Calculated properties

Crystal  Symmetry  System  Functional  Result  measured
rhombohedral magnesium nickel technetium oxide (MgNiTc2O6)  R3, No. 146  -  r2SCAN+U  largest atomic magnetic moment 1.66 μ_B; lowest energy among non-FM spin configurations, referenced to FM -119 meV per magnetic atom  -
monoclinic MnAs2O7  C2, No. 5  -  r2SCAN+U  cell volume per atom 11.6 Å³/atom  -
rhombohedral cobalt selenide (Co5Se4)  R3m, No. 160  -  DFT-r2SCAN  cell volume per atom 19.1 Å³/atom  -
tetragonal barium palladium phosphide (BaPdP2)  I4/mmm, No. 139  non-spin-polarized  DFT-r2SCAN  shear modulus μ 28 GPa; elastic modulus 73 GPa  -
rhombohedral magnesium zinc beryllium nitride (MgZnBe4N4)  R3m, No. 160  -  HSEsol  calculated E_gap 3.28 eV  -
MgB2O4  I-4  start: r²SCAN  G0W0 from r2SCAN  minimum direct band gap Eg (G0W0 on r2SCAN) 10.42 eV; difference between the direct and fundamental band gaps (G0W0 from r2SCAN) 0.30 eV  -
cubic Pd2AuHg intermetallic  Fm-3m, No. 225  -  the RPA on formation and cohesion (on PBEsol's orbitals)  RPA cohesive energy 2.88 eV per atom; RPA formation energy -0.22 eV per atom  -
monoclinic barium iron chromium fluoride (BaFeCrF7)  C2, No. 5  -  DFT-r2SCAN  formation energy per atom -3.26 eV per atom  -
Ta5B2P  I4/mcm  -  DFT-PBE  calculated E_gap 0.00 eV  -
monoclinic TlSbSe2  Pm, No. 6  -  r2SCAN+rVV10  D_calc 6.87 g/cc; formation energy with respect to competing phases 30 meV atom⁻¹; cohesive energy (E_coh) 3.00 eV per atom  -
cubic radium telluride (RaTe)  Fm-3m, No. 225  -  DFT-r2SCAN  D_calc 6.12 g/cc; formation energy with respect to competing phases -298 meV atom⁻¹; cohesive energy (E_coh) 3.87 eV per atom  -
monoclinic NbOBrF2  Pc, No. 7  -  DFT-HSE06  calculated E_gap 2.29 eV  -
cubic silver chromium sulfide (AgCrS2)  Fd-3m, No. 227  -  DFT-r2SCAN  largest atomic magnetic moment 2.89 μ_B; saturation magnetisation μ_0M_s 0.51 T; lowest energy among non-FM spin configurations, referenced to FM 11 meV per magnetic atom  AgCrS2 (R3m): ordered moment = 2.66 μB (for Cr, 1.5 K, neutron powder diffraction)
tetragonal lithium aluminum oxide (LiAlO2)  I-42d, No. 122  ion: Li, by: vacancy, directions: 1  a learned potential (on structures that it relaxed and DFT didn't)  diffusion barrier of lithium vacancies along the easiest route, computed with a machine-learning force field (MLFF) 0.66 eV  -
rhombohedral CsNa(ClO4)2  R3m, No. 160  -  DFT-HSE06  formation energy per atom -0.59 eV per atom  -
rhombohedral lithium rhenium oxide (Li2ReO3)  R-3c, No. 167  -  DFT-r2SCAN  largest atomic magnetic moment 1.29 μ_B; saturation magnetisation μ_0M_s 0.00 T; lowest energy among non-FM spin configurations, referenced to FM -292 meV per magnetic atom  -